| Formula | Space group | Method | Result | lab value |
|---|---|---|---|---|
| monoclinic K2Sc2US6 | C2/m, monoclinic | r2SCAN+rVV10 | maximum sphere-projected spin moment 1.88 μB | - |
| Cs2K3OsO6 | C2/m | DFT (r2SCAN) | maximum sphere-projected spin moment 0.40 μB | - |
| trigonal LiTlTcF6 | P-31c, trigonal | DFT (r2SCAN) | maximum sphere-projected spin moment 1.74 μB | - |
| orthorhombic Mn3NiRh2As3 | Amm2, orthorhombic | DFT (r2SCAN) | maximum sphere-projected spin moment 3.93 μB | - |
| tetragonal Cu2MnSiTe4 | I-42m, tetragonal | r2SCAN+rVV10 | maximum sphere-projected spin moment 4.34 μB | - |
| Mn4CuAlC2 | P-6m2 | DFT (r2SCAN) | maximum sphere-projected spin moment 2.61 μB; altermagnetic stabilisation energy, min E_other − min E_AM -7.9 meV per magnetic atom | - |
| tetragonal NiPtTeO6 | P42nm, tetragonal | r2SCAN+U | maximum sphere-projected spin moment 1.68 μB; altermagnetic stabilisation energy, min E_other − min E_AM -6.2 meV per magnetic atom | - |
| RbFe2Br8 | C2/m | r2SCAN+U+rVV10 | maximum sphere-projected spin moment 3.83 μB | - |
| orthorhombic Sc5MgIn6 | Immm, orthorhombic | DFT (r2SCAN) | maximum sphere-projected spin moment 0.42 μB | - |
| orthorhombic MoCrIr2 | Pmm2, orthorhombic | DFT (r2SCAN) | maximum sphere-projected spin moment 2.54 μB | - |
| monoclinic MoCr2Pt8 | C2/m, monoclinic | DFT (r2SCAN) | maximum sphere-projected spin moment 3.04 μB | - |
| triclinic Ca2CuIrO6 | P-1, triclinic | r2SCAN+U | maximum sphere-projected spin moment 1.07 μB | - |
| orthorhombic LaCr2CmO6 | Pmc21, orthorhombic | r2SCAN+U | maximum sphere-projected spin moment 6.41 μB; avg. spin splitting (VBM − 1 eV to VBM) 0.022 eV; avg. spin splitting (CBM to CBM + 1 eV) 0.015 eV; altermagnetic stabilisation energy, min E_other − min E_AM 1.5 meV per magnetic atom | - |
| monoclinic CuMg(SO4)2 | P21/c, monoclinic | r2SCAN+U | maximum sphere-projected spin moment 0.75 μB; avg. spin splitting (VBM − 1 eV to VBM) 0.017 eV; avg. spin splitting (CBM to CBM + 1 eV) 0.001 eV; altermagnetic stabilisation energy, min E_other − min E_AM 0.0 meV per magnetic atom | - |
| perovskite-type CdVO3 | - | r2SCAN+U | maximum sphere-projected spin moment 0.79 μB; avg. spin splitting (VBM − 1 eV to VBM) 0.015 eV; avg. spin splitting (CBM to CBM + 1 eV) 0.008 eV; altermagnetic stabilisation energy, min E_other − min E_AM 6.7 meV per magnetic atom | - |
| tetragonal MnFeAl | P4/nmm, tetragonal | DFT (r2SCAN) | maximum sphere-projected spin moment 3.55 μB | - |
| orthorhombic KGdMnTe3 | Cmcm, orthorhombic | r2SCAN+rVV10 | maximum sphere-projected spin moment 7.03 μB; altermagnetic stabilisation energy, min E_other − min E_AM -10 meV per magnetic atom | - |
| hexagonal V3WS6 | P6322, hexagonal | DFT (r2SCAN) | maximum sphere-projected spin moment 0.83 μB; altermagnetic stabilisation energy, min E_other − min E_AM -12 meV per magnetic atom | - |
| tetragonal Ta3Nb4Mn | P4/mmm, tetragonal | DFT (r2SCAN) | maximum sphere-projected spin moment 2.84 μB | - |
| orthorhombic Sc6Mn2In | Immm, orthorhombic | DFT (r2SCAN) | maximum sphere-projected spin moment 3.32 μB | - |
| cubic V6InGa | Pm-3, cubic | DFT (r2SCAN) | maximum sphere-projected spin moment 1.38 μB | - |
| tetragonal CrHfF6 | I4/mmm, tetragonal | r2SCAN+U | maximum sphere-projected spin moment 3.17 μB | - |
| orthorhombic MnAu2Zn3 | Cmmm, orthorhombic | DFT (r2SCAN) | maximum sphere-projected spin moment 3.94 μB | - |
| orthorhombic CGT | Cmc21, orthorhombic | r2SCAN+rVV10 | maximum sphere-projected spin moment 3.09 μB; avg. spin splitting (VBM − 1 eV to VBM) 0.039 eV; avg. spin splitting (CBM to CBM + 1 eV) 0.040 eV; maximum spin polarisation of the current 6 %; altermagnetic stabilisation energy, min E_other − min E_AM 0.4 meV per magnetic atom | CrGeTe3 (layered van der Waals crystal, ferromagnetic, R-3): ordered moment 3 μB (single crystal, for Cr, 10 K, magnetization) |